{"compound": "ZrBeB", "space_group": "P6_3/mmc, no. 194", "method": "DFT (r2SCAN)", "volume [Å³ per atom]": 11.7}
{"compound": "monoclinic digallium trisulfide", "space_group": "Cc, no. 9", "method": "DFT (r2SCAN)", "volume [Å³ per atom]": 22.0, "experimental value": "volume = 21.34 Å³/atom (294 K, diffraction)"}